[GW (G₀W₀@PBE)] rhombohedral AlGaO3 (R32, no. 155): calculated bandgap energy = 6.33 eV; vs experiment: AlGaO3 (alloy, R-3c): band gap 6.45 eV (film, XPS energy-loss onset)
[HSE06] trigonal Al6As5P (P31m, no. 157): calculated bandgap energy = 2.44 eV
[HSE06] trigonal Mg4S2SeTe (P3m1, no. 156), (11-20) face, thickness t = 10.5 Å: calculated bandgap energy = 3.18 eV
[PBE+D3(BJ)] monoclinic Al5Cu3Ag2 (C2/m, no. 12), (010) face, thickness t = 6.2 Å: calculated bandgap energy = 0.00 eV
[PBEsol] trigonal Nb2N3 (P-3m1, no. 164): calculated bandgap energy = 0.00 eV
[PBE+D3(BJ)] Hf2TiS6 (C2/m), sheet, 2 layers: calculated bandgap energy = 0.51 eV
[r²SCAN+D3(BJ)] hexagonal ZnPbTe2 (P6_3mc, no. 186), two-dimensional structure, layer number N = 1: calculated bandgap energy = 1.73 eV
[HSE06@PBE] beta-germanium nitride (P6_3/m, no. 176), (0001) face, thickness t = 6.2 Å: calculated bandgap energy = 2.30 eV
[PBE0@PBE] monoclinic GeSi2N4 (P2_1/m, no. 11), (010) face, thickness t = 5.9 Å: calculated bandgap energy = 3.73 eV
[GW (G₀W₀@PBE)] triclinic Sn3Se4S2 (P-1, no. 2): calculated bandgap energy = 1.05 eV
[PBE0@PBE] alumotantite (aluminum tantalate), (010) face, thickness t = 17.1 Å: calculated bandgap energy = 5.87 eV
[PBEsol] tetragonal hafnium titanate (P-42_1m, no. 113): calculated bandgap energy = 2.17 eV; vs experiment: HfTiO4 (orthorhombic, Pbcn): optical gap 3.42 eV (nanostructure, nanocrystalline sputtered film, allowed indirect transition, optical transmission)
[LDA] rhombohedral Al2TeSe (R3m, no. 160), two-dimensional structure, 3-layer: calculated bandgap energy = 1.14 eV
[TPSS] In4Se3S (Cm), sheet, 2 layers: calculated bandgap energy = 1.30 eV
[PW91] aluminum nitride, slab model of the (001) surface, thickness of about 8 Å, with substitution of the outermost Al by In: calculated bandgap energy = 0.26 eV
[HSE06@PBE] monoclinic MoWS2Te2 (Cm, no. 8), two-dimensional structure, 2-layer: calculated bandgap energy = 1.61 eV
[PBE] tetragonal zirconium trialuminide, (100) face, thickness t = 10.0 Å: calculated bandgap energy = 0.00 eV; vs experiment: bulk ZrAl3 (tetragonal, I4/mmm): band gap 0 eV (a metal, no gap)
[PBE] monoclinic In3NPAs (Cm, no. 8), (010) face, thickness t = 8.1 Å: calculated bandgap energy = 0.79 eV
[PBE] monoclinic Na3HF2 (C2/m, no. 12), (001) face, thickness t = 12.7 Å: calculated bandgap energy = 3.88 eV
[optB86b-vdW] monoclinic PtIrSi2 (P2_1/m, no. 11), (001) face, thickness t = 6.1 Å: calculated bandgap energy = 0.00 eV
[PBEsol] Ir2ZnB2 (I4/mmm): calculated bandgap energy = 0.00 eV
[HSE06@PBE] Na2HF (P4/mmm), (110) surface, 4.7 Å film: calculated bandgap energy = 4.74 eV
[HSE06] Pb2SeS, two-dimensional structure: calculated bandgap energy = 2.65 eV
[HSE06] Y2O3 (R-3c): calculated bandgap energy = 6.06 eV; vs experiment: Y2O3 (cubic, Ia-3): band gap 5.6 eV